First-principles data

TiGeO4 [Cmmm]
functional: hybrid DFT (HSE06)
computed direct gap E_g^dir: 2.91 eV

orthorhombic TbScO₃ [Pnma, No. 62]
functional: DFT (r2SCAN)
remark: 4f moments left out
net magnetization: 0.00 μ_B/atom

tetragonal Li₂CaGeSe₄ [I-42m, No. 121]
functional: DFT (r2SCAN)
net magnetization: 0.00 μ_B/atom

La2Rh3Ge [R-3m]
functional: DFT (r2SCAN)
net magnetization: 0.00 μ_B/atom

orthorhombic Th₂Co₂In [Cmmm, No. 65]
functional: r2SCAN+rVV10
net magnetization: 0.00 μ_B/atom

CsBa2Cr2F11 [I4/mmm]
functional: r2SCAN+U
computed band gap: 4.11 eV

monoclinic ZrVO₄ [P2/c, No. 13]
functional: r2SCANh
net magnetization: 0.00 μ_B/atom

orthorhombic Na₂NiVF₇ [Imma, No. 74]
functional: hybrid DFT (HSE06)
computed band gap: 3.65 eV

monoclinic Na₂CN₂ [C2/m, No. 12]
functional: evGW0 from r2SCAN
minimum vertical QP gap in eigenvalue-only self-consistent GW with fixed W (evGW0): 6.77 eV

Cs2LiSbCl6 [Fm-3m]
functional: hybrid DFT (HSE06)
computed band gap: 3.74 eV

tetragonal HgTl₂ [I4/mmm, No. 139]
functional: r2SCAN+rVV10
crystallographic density D_x: 12.23 g/cc
energy above the convex hull of competing phases: 14 meV atom⁻¹
cohesion energy: 1.82 eV atom⁻¹
DOS at the Fermi level: 0.51 per eV per atom

(211)-oriented cubic SrPd₃O₄ surface [Pm-3n, No. 223]
functional: DFT (r2SCAN)
work function: 4.55 eV

(001)-oriented monoclinic PdSiS₃ surface [C2/m, No. 12]
functional: r2SCAN+rVV10
γ_surf: 0.15 J/m2

FeRh6In3 [P21/m]
functional: DFT (r2SCAN)
maximum on-site magnetic moment: 3.47 μB
J_s: 0.00 T
magnitude of the spin polarisation of the Fermi-level density of states: 0.00 %
energy advantage of parallel spin alignment over the best alternative arrangement: -47 meV per magnetic atom

stannite Ag₂CdGeSe₄ [I-42m, No. 121]
functional: hybrid DFT (HSE06)
volume: 26.6 Å^3/atom

orthorhombic Sr₃Ag₄Ge₄ [Immm, No. 71]
functional: DFT (r2SCAN)
net magnetization: 0.00 μ_B/atom

rhombohedral Ag₃BiTe₃ [R-3, No. 148]
functional: r2SCAN+rVV10
shear modulus: 15 GPa
modulus of elasticity in tension: 40 GPa

Cr3AlC2 [P-6m2]
functional: DFT (r2SCAN)
ΔH_f: -0.02 eV atom⁻¹

orthorhombic Y₂IrGa₃ [Pmc2₁, No. 26]
functional: r2SCAN+rVV10
net magnetization: 0.00 μ_B/atom

mullite-type Bi₂Ga₄O₉
functional: DD-RSH-CAM with spin-orbit coupling
computed band gap: 5.07 eV
measured: band gap 2.75 eV (powder)

B2 LiAu
functional: DFT (r2SCAN)
crystallographic density D_x: 11.44 g/cc
energy above the convex hull of competing phases: -32 meV atom⁻¹
cohesion energy: 3.03 eV atom⁻¹
DOS at the Fermi level: 0.22 per eV per atom

rhombohedral Ho₃ScO₆ [R-3, No. 148], point defect Hᵢ
functional: the study of a defect in DD-RSH-CAM (with r2SCAN's lattice and size correction)
remark: 4f levels left out
depth of the defect donor level below the conduction band edge (DD-RSH-CAM functional): 2.63 eV
E_A − E_VBM of the defect (DD-RSH-CAM): 4.81 eV
deepest defect level from the nearest band edge (DD-RSH-CAM): 2.63 eV
DD-RSH-CAM defect formation energy of the +1 hydrogen interstitial at the valence band edge (relative to gaseous H₂): -3.04 eV

SrTeO4 [Pbcn], (101) surface
functional: DFT (r2SCAN)
γ_surf: 0.69 J/m2

(110)-oriented tetragonal ordered BeGe₀.₅Si₀.₅N₂ surface [I-4, No. 82]
functional: DFT (r2SCAN)
γ_surf: 2.51 J/m2